hexagonal wurtzite AlN, (0001) film at -2% biaxial strain by r2SCAN+rVV10 (remark: not checked against measurements) → a-axis lattice parameter 3.042 Å, lattice constant c 5.025 Å
wurtzite GaN with Zn on 12.5% of the cation sites and Hf on 12.5% of the cation sites, stress-free, one quasi-random Ga36Zn6Hf6N48 cell by r2SCAN+rVV10 (remark: not checked against measurements) → a-axis lattice parameter 3.242 Å, lattice constant c 5.198 Å
wurtzite AlN with Mg on 16.7% of the cation sites and Ti on 16.7% of the cation sites, (0001) film at 0% biaxial strain, one quasi-random Al32Mg8Ti8N48 cell by GGA-PBEsol (remark: not checked against measurements) → a-axis lattice parameter 3.193 Å, lattice constant c 5.006 Å
LaCuGe2 (Cmcm), axes c < a < b by r²SCAN → a-axis length 4.402 Å, unit-cell parameter b 17.234 Å, lattice parameter c 4.239 Å
rocksalt SrO/BaO (110) superlattice, 1 and 1 cation planes in turn, stress-free, space group P4mm, pseudocubic axes a ≤ b by LDA (remark: not checked against measurements) → cell length a 5.240 Å, unit cell parameter b 5.240 Å, lattice parameter c 5.352 Å, V/f.u. 36.74 Å^3
HfOs (Pm-3m, cubic) by r²SCAN → a-axis length 3.244 Å [measured: a = 3.239 Å (diffraction)]
RP-type layered perovskite Sr2TiO4, (001) film clamped to the lattice of SrRuO3, space group I4/mmm, the ideal Ruddlesden-Popper cell's axes a ≤ b by GGA-PBEsol (remark: not checked against measurements) → cell length a 3.900 Å, unit cell parameter b 3.900 Å, lattice parameter c 12.438 Å, V/f.u. 94.60 Å^3, average bond angle at anions shared by neighboring octahedra 180.0 °
germanium-doped wurtzite ZnO (4.17% of the cation sites) with 4.17% compensating cation vacancies, stress-free, one quasi-random Zn44Ge2O48 cell by HSE (remark: not checked against measurements) → a-axis lattice parameter 3.252 Å, lattice constant c 5.218 Å
rock-salt AlN co-doped with 4.17 at.% Ca and 4.17 at.% Ti (cation basis), stress-free, one quasi-random Al44Ca2Ti2N48 cell by LDA (remark: not checked against measurements) → a-axis lattice parameter 4.059 Å
GaN in the flat-layer P6_3/mmc-type hexagonal structure (planarity imposed), 4.17% of cation sites occupied by Y, stress-free, one quasi-random Ga46Y2N48 cell by GGA-PBEsol (remark: not checked against measurements) → a-axis lattice parameter 3.339 Å, lattice constant c 4.715 Å
Al0.75Sc0.25N in the flat-layer P6_3/mmc-type hexagonal structure (planarity imposed), 16.7% of cation sites occupied by La, clamped to the wurtzite phase's (0001) plane at +1% biaxial strain, one quasi-random Al28Sc12La8N48 cell by GGA-PBEsol (remark: not checked against measurements) → a-axis lattice parameter 3.401 Å, lattice constant c 4.762 Å
wurtzite Ga0.75Sc0.25N doped with 12.5% Gd on the cation sites, stress-free, one quasi-random Ga30Sc12Gd6N48 cell by r2SCAN+rVV10 (remark: not checked against measurements) → a-axis lattice parameter 3.366 Å, lattice constant c 5.207 Å